First-principles data

compound	symmetry	system	theory	calculated band gap [eV]	experiment
211 MAX phase Ti2AlC	-	-	r²SCAN+rVV10	0.00	band gap = 0 eV (MAX phase, a metal, no gap)
AgNbS2	P63/mmc	-	hybrid DFT (HSE06)	0.49	-
orthorhombic CaBi2Sb2O9	Fmm2	-	hybrid DFT (HSE06)	2.47	-
monoclinic NaLuHg2O4	C2/c	-	DFT (r2SCAN)	2.50	-
trigonal NaCaGdF6	P3	-	DFT (r2SCAN)	6.58	-
triclinic RbAu(IO3)4	P1	-	hybrid DFT (HSE06)	3.57	RbAu(IO3)4 (C2): band gap = 2.5 eV
orthorhombic SrPb(CN2)2	Pmc21	-	hybrid DFT (HSE06)	3.08	-
monoclinic La2SnS4	Cc	-	HSE06 with spin-orbit coupling	2.36	-
rhombohedral Li2Mg4O5	R-3m	-	hybrid DFT (HSE06)	5.97	-
orthorhombic Rb2SrBeI6	Cmc21	-	hybrid DFT (HSE06)	4.88	-
cubic TlInCl2	Fm-3m	-	DD-RSH-CAM with spin-orbit coupling	2.33	-
Rb2AtI6Br	P1	-	hybrid DFT (HSE06)	2.29	-
rhombohedral Ca2Cd2P2Te	R-3m	-	hybrid DFT (HSE06)	1.78	-
hexagonal LiSnN	P63mc	-	hybrid DFT (HSE06)	1.49	-
cubic Rb2AgInF6	Fm-3m	-	hybrid DFT (HSE06)	3.90	-
matlockite-type strontium fluorobromide	P4/nmm	-	hybrid DFT (HSE06)	6.46	-
monoclinic KSbS2	C2/c	-	hybrid DFT (HSE06)	2.30	band gap = 1.67 eV (polycrystal, 300 K, database entry flagged as not calculated)
natrite (soda ash)	-	-	HSE06+D3	6.16	-
triclinic KAu(IO3)4	P1	-	DFT (r2SCAN)	2.56	-
trigonal YAgCdP2	P3m1	start: r²SCAN	GW (G₀W₀@r²SCAN)	1.17	-
cubic Rb2GeCl6	Fm-3m	-	hybrid DFT (HSE06)	3.26	-
orthorhombic LuHSe2	Cmc21	-	hybrid DFT (HSE06)	2.34	-
cubic TiTa2Re	Fm-3m	-	DFT (r2SCAN)	0.00	-
rhombohedral Rb4PbBr6	R-3c	-	hybrid DFT (HSE06)	4.77	-